Compound  Symmetry  System  Theory  Result  experiment
InNbO3  Fd-3m  (311) surface  DFT-r2SCAN  γ$_{surf}$ 0.78 J/m^2  -
CdZnSn2As4  I-4  -  HSE06+D3  calculated E$_{g}$^dir 0.66 eV; calculated energy gap including spin-orbit interaction 0.54 eV; mass density 5.76 g cm⁻³; ΔE vs. competing phases 5 meV/atom  -
Cu$_{8}$Si$_{3}$CS$_{12}$  P1  -  B3LYP  volume 19.5 Å³/atom  -
rock-salt YN  Fm-3m  -  DFT-r2SCAN  calculated E$_{g}$^dir 0.98 eV; calculated energy gap including spin-orbit interaction 0.56 eV  smallest direct gap 1.45 eV (powder, optical absorption edge), band gap 1.5 eV
Ta$_{2}$Te  P4/nmm  -  r2SCAN+D4  exfoliation energy 25.2 meV/Å^2; non-dispersion part of the exfoliation energy 9.99 meV/Å^2  -
rhombohedral Al$_{4}$C$_{3}$  -  -  r2SCAN+rVV10  mass density 3.00 g cm⁻³; ΔE vs. competing phases -228 meV/atom; cohesion energy 5.68 eV atom⁻¹  density 2.99 g/cm³ (theoretical density)
K$_{2}$SnSe$_{2}$  P2$_{1}$/c  Bi substitutional on Se  r2SCAN+rVV10, against HSE06's band edges  donor ionization energy 1.09 eV; E$_{A}$ − E$_{V}$ 1.03 eV; min(E$_{T}$ − E$_{V}$, E$_{C}$ − E$_{T}$) for the deepest defect level 0.67 eV  -
BaCoO$_{2}$ (01$\bar{1}$2) surface  P3$_{1}$21  -  the study of adsorption in HSE06 (starting from r2SCAN's structures)  H adsorption energy (HSE06) -0.22 eV  -
In2SeS2  Cc  -  DFT-r2SCAN  volume 27.9 Å³/atom  -
Nd$_{2}$InTe  Cmcm  -  DFT-r2SCAN  formation enthalpy -1.20 eV atom⁻¹  -
AgIn$_{5}$S$_{8}$  Pmma  -  DFT-HSE06  calculated energy band gap 1.52 eV  AgIn5S8 (cubic spinel, Fd-3m): band gap 1.8 eV (300 K, direct)
Ag$_{3}$TaS$_{4}$  P$\bar{4}$3m  -  DD-RSH-CAM with spin-orbit coupling  calculated energy band gap 3.72 eV  -